Calculated properties

r²SCAN+SOC run on monoclinic Cu1 Ga3 In1 [#11], (0 1 0) surface plane, slab thickness = 3.9 Å finished: calculated energy gap = 0.00 eV
LC-ωPBE run on Nb3VO10 [P1] finished: calculated energy gap = 8.57 eV
vdW-DF2 run on pyrite-type GeN2, substitutional Au on the Ge site, 1 in every 8 substituted (remark: doubtful: it includes the strain energy of another functional's geometry) finished: energy of substitution = 3.33 eV
r2SCAN run on rhombohedral ordered In0.5Ga0.5F3 [#148], (11-20) surface plane, slab thickness = 12.9 Å finished: surface energy per unit area = 0.85 J/m²
mBEEF run on orthorhombic Ga1 Mg1 Ru1 [#38], (1 0 0) surface plane, slab thickness = 6.3 Å finished: density of states within about 0.2 eV of the Fermi energy = 0.689 states/eV per atom
PBEsol run on Co2 Ni4 Zr1, slab model of the (101) surface, ~11 Å thick, indexed on the ordered crystal's axes, outermost Ni replaced by Au finished: average distance from each atom to its closest neighbor = 2.355 angstrom, vertical height h between the lowest and highest atoms = 10.30 angstrom, substituent–host NN distance in the slab = 2.443 angstrom
HSE06+D3 run on rhombohedral Pt3 S4 Se1 Te1 [#146], two-dimensional (2D) nanosheet, 1-layer-thick film finished: cleavage energy = 0.38 J/m²
HSE06 run on orthorhombic Au1 Fe2 Pd6 [#69], (0 0 1) surface plane, slab thickness = 11.7 Å (remark: doubtful: it includes the strain energy of another functional's geometry) finished: surface energy per unit area = 1.61 J/m²
HSE06 run on Ga3AlNP3 [Cm] finished: calculated energy gap = 0.22 eV
PBEsol run on K2NiF4-type Ca2SiO4, (0 0 1) surface plane, slab thickness = 17.4 Å finished: calculated minimum direct band gap = 3.590 eV
HSE06 run on Ge3Si11C2 [P1], B substituting for C (next to 4 Si), 1 in 4 finished: energy of substitution = -0.90 eV
r2SCAN run on tetragonal Si2 Ta5 V1 [#115] finished: Debye temperature from elastic constants = 318.9 K
OFR2 run on Mn2CoZn [F-43m] finished: net spin moment = 1.74 μB per atom
HSE06 run on orthorhombic CoC4N2H4Cl2 [#65], two-dimensional (2D) nanosheet, 3-layer slab finished: VBM depth below vacuum = 6.48 eV
MS1 run on FePt4Pd4 [I4/mmm], (110) surface, 11.6 Å film (remark: doubtful: it includes the strain energy of another functional's geometry) finished: surface energy per unit area = 1.79 J/m²
r2SCAN run on tetragonal Hf1 N7 Zr6 [#139] finished: length of lattice vector a = 3.238 angstrom, lattice parameter c = 32.03 angstrom
TASK run on In2GaN3 [P-3m1], (10-10) surface, 11.0 Å film finished: calculated energy gap = 0.00 eV
r2SCAN run on trigonal BaSi2 [P-3m1], neutral K interstitial, 54-atom cell (remark: doubtful: the cells may differ in a second way, such as a distortion that only some of them made, so their differences needn't come from the stated change) finished: density of states within about 0.4 eV of the Fermi energy = 0.298 states/eV per atom
PBEsol run on monoclinic Cl2 I4 Rb2 Zr1 [#12], substitutional Nb on the Zr site, 1 in every 4 substituted finished: energy of substitution = 2.71 eV
PET-MAD-S 1.6 (machine-learned potential) run on trigonal Ag1 Al3 Ti2 [#156], neutral Ti on the Ag site, 24-atom cell, chemical potentials of the pure elements finished: formation energy = -0.08 eV
HSEsol run on tetragonal Fe1 La1 Mn1 Si2 [#119], (1 0 0) surface plane, slab thickness = 5.9 Å (remark: doubtful: it includes the strain energy of another functional's geometry) finished: surface energy per unit area = 1.77 J/m²
PBEsol run on Chevrel phase CaMo6S8, substitutional Se on the S site (next to 1 Ca and 3 Mo), 1 in every 16 substituted finished: energy of substitution = 0.66 eV
HSE06 run on YZr3N4 [Cmmm], neutral H interstitial, 32-atom cell finished: density of states within about 0.4 eV of the Fermi energy = 0.233 states/eV per atom
HSE06 run on rhombohedral F6 Ge1 Hg1 [#148], substitutional O on the F site, 1 in every 24 substituted finished: length of lattice vector a = 5.333 angstrom, lattice parameter c = 14.23 angstrom, average distance from the dopant site to its nearest neighbor = 1.895 angstrom, relative variation of the volume per atom = 0.219 %
r²SCAN+SOC run on tetragonal Ag8 Pd1 [#139], (1 1 0) surface plane, slab thickness = 12.1 Å finished: density of states within about 0.2 eV of the Fermi energy = 0.231 states/eV per atom
LDA+U run on spinel GeCu2O4 (remark: doubtful: the run may have ended in a false, metastable or unconverged electronic or spin state) finished: largest single-site spin moment (m_max) = 0.000 μ_B [experiment: ordered moment = 0.89 μB (for Cu, roughly, at 2 K, by neutron diffraction, on a powder)]
PET-OMat-S (machine-learned potential) run on orthorhombic Al5 Cr3 V1 [#44] finished: V/N = 14.1 Å³ per atom
PBEsol run on tetragonal K2 Ni1 O2 [#139], (1 1 0) surface plane, slab thickness = 11.1 Å finished: surface energy per unit area = 0.21 J/m²
PBEsol run on rhombohedral Au1 In1 Sn2 [#160], (11-20) surface plane, slab thickness = 4.3 Å finished: work function Φ = 4.31 eV
r2SCAN run on rhombohedral H1 In1 K1 [#166], (11-20) surface plane, slab thickness = 7.6 Å finished: work function Φ = 2.66 eV
PET-OMat-S (machine-learned potential) run on Pb2MgGeSe3S [Pmm2] finished: mixing energy relative to Pb2MgGeS4 and Pb2MgGeSe4 in the Pmm2 structure = 7.462 meV per atom
r2SCAN run on monoclinic Co1 Sc2 Si2 [#12], neutral Sc vacancy (6-fold site), 30-atom cell, chemical potentials of the pure elements finished: formation energy = 3.19 eV